tetragonal La2Rh3ZnP4 (P-4m2, tetragonal), V_P× center (site 2 of 3), 30-atom cell by PBEsol → electronic density of states near the Fermi level (within about 0.4 eV) 0.414 states/eV per atom
monoclinic Hg2Zn2S3Se (Pm, monoclinic), Hg_Zn× center (next to 2 S and 2 Se), 32-atom cell, from the pure elements by r2SCAN → formation energy 1.4 eV
tetragonal Nb2WSi2(100) (P4/mbm, tetragonal), 6.6 Å film by r2SCAN+SOC → VBM depth below vacuum 4.4 eV
tetragonal MgTiIrPt (I-4m2, tetragonal), Pd_Pt center, 1 in 8 by OFR2 (remark: doubtful: the average over energy may be far from the value at the Fermi level itself, and can even change the other way) → electronic density of states near the Fermi level (within about 0.4 eV) 0.370 states/eV per atom
tetragonal Ta2Si (I4/mcm, tetragonal), In_Si center, 12.5% In by OFR2 → electronic density of states near the Fermi level (within about 0.4 eV) 0.595 states/eV per atom
tetragonal MoFePtNi(100) (I-4m2, tetragonal), 7.2 Å film by PBEsol → electronic density of states near the Fermi level (within about 0.2 eV) 1.033 states/eV per atom, spin polarization P close to the Fermi level -16.00 %, max. atomic spin moment m_s 2.668 μ_B
tetragonal Sc3ZnGa2 (P4/mmm, tetragonal), Si_Ga center, 1 in 8 by r2SCAN → electronic density of states near the Fermi level (within about 0.4 eV) 0.513 states/eV per atom
InGa2AlAs4 (Amm2), Be substituting for Al, 1 in 4 by HSE06 → calculated max. energy gap near E_F 1.225 eV, calculated energy gap between occupied and unoccupied states 0.000 eV
cubic Ca6Sn2O (Fm-3m, cubic), V_Sn× center, 36-atom cell by DD-RSH-CAM → max. atomic spin moment m_s 0.024 μ_B
trigonal BaRuSbO6 (P312, trigonal) by HSE06 → calculated max. energy gap near E_F 1.942 eV, calculated energy gap between occupied and unoccupied states 1.942 eV, max. atomic spin moment m_s 2.143 μ_B
orthorhombic Ru3Co2RhAl6 (Cmmm, orthorhombic) by r2SCAN → formation enthalpy -0.7 eV/atom
monoclinic MoSn4S10 (C2/m, monoclinic), 2D slab, 1 layer by LDA (remark: doubtful: it includes the strain energy of another functional's geometry) → formation enthalpy -0.4 eV/atom
tetragonal ScCu4ZnAl2 (P4/mmm, tetragonal), Si_Al center (8-fold site), 1 in 8 by r2SCAN+rVV10+SOC → electronic density of states near the Fermi level (within about 0.4 eV) 0.360 states/eV per atom
Pd11Au4In9 (Cmmm), neutral Au interstitial, 48-atom cell, from the pure elements by PBEsol → formation energy 1.9 eV
tetragonal Rh2ZnIn2 (P4/mbm, tetragonal) by r2SCAN+rVV10+SOC → electronic density of states near the Fermi level (within about 0.4 eV) 0.387 states/eV per atom
MnPdNiAu (I-4m2), Zn substituting for Ni, 1 in 8 by MACE-MPA-0 (machine-learned potential) → ΔE_sub -0.8 eV
hexagonal Pd6Ge2S(10-10) (P-62m, hexagonal), 17.9 Å film by PBEsol → calculated band gap 0.0 eV
tetragonal Sn3Ge2Si (I-4m2, tetragonal) by SCAN+rVV10 (remark: doubtful: it includes the strain energy of another functional's geometry) → formation enthalpy 0.1 eV/atom
Be2SeTe (P-4m2), Sb substituting for Se, 1 in 16 by mTASK → net spin magnetisation per cell 0.975 μ_B, max. atomic spin moment m_s 0.263 μ_B
TiS3 (P21/m), La substituting for Ti, 1 in 8 by HSE06+D3(BJ) → calculated max. energy gap near E_F 0.809 eV, calculated energy gap between occupied and unoccupied states 0.425 eV, net spin magnetisation per cell 1 μ_B, max. atomic spin moment m_s 0.092 μ_B [experimental value: TiS3 (P21/m): optical gap = 1.07 eV (at an unstated temperature, from the photocurrent's spectrum, on interconnected ribbons)]
orthorhombic Al5As4Sb (Imm2, orthorhombic), V_As× center (site 1 of 2), 30-atom cell by r2SCAN → net spin magnetisation per cell 1 μ_B, max. atomic spin moment m_s 0.108 μ_B
BaCa3Ir (R-3m), Cs substituting for Ba, 1 in 7 by r2SCAN+SOC → electronic density of states near the Fermi level (within about 0.4 eV) 0.718 states/eV per atom
monoclinic ScTi7In2C4P2 (Cm, monoclinic), close pair by r2SCAN → electronic density of states near the Fermi level (within about 0.4 eV) 0.476 states/eV per atom, E(pair) − E(isolated defects) 0.211 eV
tetragonal NiAu(001) (P4/nmm, tetragonal), 13.9 Å film by optPBE-vdW → electronic density of states near the Fermi level (within about 0.2 eV) 1.046 states/eV per atom, spin polarization P close to the Fermi level -59.69 %, max. atomic spin moment m_s 0.479 μ_B